Within PW91+U, K4ZnP2 (R-3m, rhombohedral) is found to have a theoretical max. energy gap near E_F of 1.079 eV and a theoretical occupied-unoccupied gap of 1.079 eV.
Within LDA, the S_Se defect (3-fold site) in Chevrel-phase Mo6TlSe8 (on 1 of 16 sublattice sites) is found to have a density of states N(E) averaged over approximately E_F ± 0.4 eV of 0.528 states/eV per atom.
ordered InSe0.5S0.5 (R3m, rhombohedral) was studied in LDA (remark: doubtful: it includes the strain energy of another functional's geometry), where its ΔE_f equals -0.53 eV atom⁻¹.
Within PBE+D3(BJ), Ti3F6Br5Cl (C2, monoclinic) is found to have a ΔE_f of -2.35 eV atom⁻¹.
Within r2SCAN, the H_i[0] defect in TaNb3PN3 (Pm, monoclinic) (supercell size: 32 atoms) (remark: doubtful: the average over energy may be far from the value at the Fermi level itself, and can even change the other way) is found to have a density of states N(E) averaged over approximately E_F ± 0.4 eV of 0.123 states/eV per atom.
Within PBE, the Cu_Co defect in PdCoSi4 (P4/mmm, tetragonal) (25% Cu doping) is found to have a lattice parameter a of 3.847 Å, a c-axis lattice parameter of 5.953 Å, an average distance from the dopant site to its 8 nearest neighbors of 2.425 Å and a relative change in volume per atom of 1.973 %.
Within r2SCAN, the (110) surface of tetragonal LaVO4 (I41/amd) (7.9 Å film) is found to have a mean nearest-neighbour (NN) spacing of 1.836 Å, a slab thickness d between the centres of the outermost atoms of 7.147 Å and a closest atom–atom distance of 1.695 Å.
D022 TaAl3 (100) (I4/mmm, tetragonal) (7.7 Å thick) was studied in PBEsol, where its surface energy equals 2.18 J/m2.
Within PBE+D3(BJ), a two-dimensional (2D) nanosheet of WVS4 (C2/m, monoclinic) (number of layers: 1) is found to have a workfunction of 5.83 eV.
Within PBE, a two-dimensional (2D) nanosheet of TiSnS4 (C2/m, monoclinic) (number of layers: 1) is found to have a density of states N(E) averaged over approximately E_F ± 0.2 eV of 0.127 states/eV per atom.
Within rev-vdW-DF2, PtTe (R-3m, rhombohedral) is found to have an average volume per atom of 23.2 Å3/atom. As measured, it has a volume of 22.65 Å³/atom (diffraction).
Within PBE, LaScBiAlO6 (R3, rhombohedral) is found to have a bulk modulus B_0 of 125 GPa.
Within r²SCAN+rVV10, MoCrS2Se2 (P3m1) is found to have a bulk modulus B_0 of 49 GPa.
Within PBE, the (100) surface of MgCd2Zn3O6 (C2) (15.2 Å film) is found to have a surface energy of 0.78 J/m2.
B6P5N (Cm) was studied in MACE-MPA-0 (machine-learned potential), where its Hill-averaged shear modulus G_H equals 95.12 GPa, its Young's modulus (Voigt–Reuss–Hill average) equals 236.4 GPa, its Voigt-Reuss-Hill Poisson ratio ν_VRH equals 0.243 and its Vickers hardness H_V from an empirical formula equals 14.36 GPa.
P substituting for As (next to 2 Al and 2 In) in In2AlAs3 (I-4m2) (1 in 15) was studied in PBE+D3 (remark: doubtful: it includes the strain energy of another functional's geometry), where its substitutional energy equals -0.07 eV.